Computed values

r²SCAN+rVV10 predicts that Ta7Hf7O12H10 (space group P-4m2, tetragonal) has a formation energy of -2.0 eV per atom.
r²SCAN predicts that ZnRhTa (space group P4/nmm, tetragonal) has a formation energy of -0.4 eV per atom.
Experiment gives FeSe2 (Pnnm) a formation enthalpy of -109 kJ/mol (give or take 0.052, at 298 K). PBEsol predicts that marcasite-type FeSe2 (space group Pnnm, orthorhombic) has a formation energy of -0.5 eV per atom.
r²SCAN+rVV10 gives Cu3AsP (space group R-3m, rhombohedral) a formation energy of 0.0 eV per atom.
r²SCAN+rVV10 gives Pt2YP2 (space group I4/mmm, tetragonal) (no spin) a formation energy of -0.9 eV per atom.
r²SCAN gives RuZnY2O6 (space group P2_1/c, monoclinic) a formation energy of -2.6 eV per atom.
r²SCAN+rVV10 predicts that Cd3Pr2Sb4 (space group P2_1/m, monoclinic) has a formation energy of -0.7 eV per atom.
r²SCAN gives VHf (space group R-3m, rhombohedral) a formation energy of 0.0 eV per atom.
r²SCAN+U+rVV10 predicts that MnFeO3H (space group P6_3mc, hexagonal) has a formation energy of -1.6 eV per atom.
r²SCAN gives CrFeAl (space group P3m1) a formation energy of 0.0 eV per atom.
r²SCAN+U gives Cr2GeO5 (space group P2_1/c, monoclinic) a formation energy of -2.2 eV per atom.
r²SCAN+rVV10 predicts that VMnSe3F (space group R-3m, rhombohedral) has a formation energy of -1.3 eV per atom.
r²SCAN+rVV10 predicts that Cd3TeO5 (space group P-1) has a formation energy of -1.2 eV per atom.
r²SCAN+rVV10 gives Cs4Cu3AuTe14Se2 (space group P1) a formation energy of -0.4 eV per atom.
r²SCAN+rVV10 gives B2TeS2 (space group P-1, triclinic) a formation energy of -0.4 eV per atom.
r²SCAN predicts that W3O5 (space group Pnma) has a formation energy of -1.9 eV per atom.
r²SCAN predicts that SrCuAsF7 (space group P63mc) has a formation energy of -2.5 eV per atom.
r²SCAN predicts that Pd2Rh (space group P4/nmm, tetragonal) has a formation energy of 0.0 eV per atom.
r²SCAN+U+rVV10 gives SnNi3O5 (space group P2_1/m, monoclinic) a formation energy of -1.4 eV per atom.
r²SCAN gives ZrW2B4 (space group Immm) a formation energy of -0.6 eV per atom.
r²SCAN+U predicts that TiEuPrO4 (space group Pna2_1, orthorhombic) has a formation energy of -3.4 eV per atom.
Experiment gives GeS2 (phase not stated) a formation enthalpy of -0.4332 eV/atom (298 K). HSE06 predicts that GeS2 (space group I41) has a formation energy of -0.4 eV per atom.
As measured, Co3O4 (Fd-3m) has a formation enthalpy of -891 kJ/mol. r²SCAN+U gives cubic Co3O4 a formation energy of -1.3 eV per atom.
r²SCAN gives Be4MoSc (space group P6_3/mmc, hexagonal) a formation energy of -0.1 eV per atom.